Computed values

[DFT (PBE)] Mn3CoNi8 in Pmmm: total magnetic moment per atom = 1.16 μB/atom
[DFT (PBE)] VMnB3 in Cmcm: total magnetic moment per atom = 0.00 μB/atom
[DFT (PBEsol)] TiBiFe2O6 in R3, ε_biax = +2% in the (0001) plane, all other strains zero: total magnetic moment per atom = 0.01 μB/atom
[DFT (PBE)] CrVCN in P4/mmm, in the unit cell of CrTiCN: total magnetic moment per atom = 0.32 μB/atom
[HSEsol] MnFe5Se6 in P-3m1: total magnetic moment per atom = 0.42 μB/atom
[vdW-DF] MnPTe3 in C2/m, (001) biaxial strain, ε = -1%: total magnetic moment per atom = 0.00 μB/atom
[rev-vdW-DF2+U] K2NiF4-type potassium tetrafluoromanganate(II): total magnetic moment per atom = 0.00 μB/atom
[HSE06 hybrid DFT] SrTi2HfO6 in R32: total magnetic moment per atom = 0.20 μB/atom
[r2SCAN meta-GGA] Sr5ScMn2O10 in I4/mmm: total magnetic moment per atom = 0.39 μB/atom
[DFT (PBEsol)] TiV2RuO6 in R3, (0001) biaxial strain, ε = +1%: total magnetic moment per atom = 0.40 μB/atom
[DFT (PBEsol)] nickel oxide in R-3m, -2% [11-20] uniaxial strain: total magnetic moment per atom = 0.00 μB/atom
[DFT (PBE)] NbCoSi in Pnma: total magnetic moment per atom = 0.00 μB/atom
[DFT (PBEsol)] IrCo in R-3m, -2.4% biaxial strain in the (0001) plane: total magnetic moment per atom = 0.00 μB/atom
[DFT (PBEsol)] Ti3VO8 in Cm, (001) biaxial strain, ε = -3%: total magnetic moment per atom = 0.08 μB/atom
[DFT (PBEsol)] D022 Mn3Ga in I4/mmm: total magnetic moment per atom = 0.40 μB/atom [experimental value: saturation moment per atom 0.26 μB (D022)]
[DFT-LDA] Mn6PbGeC2 in P4/mmm: total magnetic moment per atom = 0.73 μB/atom
[r2SCAN meta-GGA] CaPb2V2O7 in Cmc21: total magnetic moment per atom = 0.00 μB/atom
[DFT (PBEsol)] YHfFe4 in F-43m: total magnetic moment per atom = 1.00 μB/atom
[DFT (PBEsol)] PtNi in R-3m: total magnetic moment per atom = 0.49 μB/atom [experimental value: PtNi (disordered, Fm-3m): saturation moment per atom 0.25 μB (disordered, vibrating sample magnetometer)]
[revTPSS] Mn5Co4Ni in P4/mmm: total magnetic moment per atom = 2.10 μB/atom
[DFT (PBE)] GdPtBi in F-43m: total magnetic moment per atom = 2.33 μB/atom [experimental value: saturation moment per atom 2.167 μB (single crystal, in a saturating field, 1.4 K, high-field magnetisation)]
[DFT (PBE)] W3Mn20C6 in Fm-3m: total magnetic moment per atom = 0.53 μB/atom
[LDA+U] In2Mn2O7 in Fd-3m, spins alternating (001) planes: total magnetic moment per atom = 0.00 μB/atom
[DFT-LDA] Ge2VBiS5 in P3m1: total magnetic moment per atom = 0.22 μB/atom
[WC] PbFe2SnO6 in R3: total magnetic moment per atom = 0.00 μB/atom
[PBE+rVV10L] MnFe5Sn2Ge2 in Cm, +3% [100] uniaxial strain: total magnetic moment per atom = 1.12 μB/atom
[LAK] Fe5B2Si in I4/mcm, (001) biaxial strain, ε = -2.4%: total magnetic moment per atom = 1.44 μB/atom [experimental value: Fe5B2Si (I4/mcm): net moment 1.13 μB/atom (at 5 K, from the magnetisation in 5 T, on a polycrystal)]
[r2SCAN meta-GGA] chromium niobate in I-4m2, ε_biax = +3% in the (001) plane, all other strains zero: total magnetic moment per atom = 0.50 μB/atom
[r2SCAN meta-GGA] CoMn3O7 in R-3: total magnetic moment per atom = 0.55 μB/atom
[r2SCAN meta-GGA] HoOs2Sn2 in I4/mmm: total magnetic moment per atom = 0.77 μB/atom
[PBE+U] Cu2SbNi3O8 in P63mc: total magnetic moment per atom = 0.21 μB/atom
[r2SCAN meta-GGA] Nb2VCN2 in I4mm: total magnetic moment per atom = 0.31 μB/atom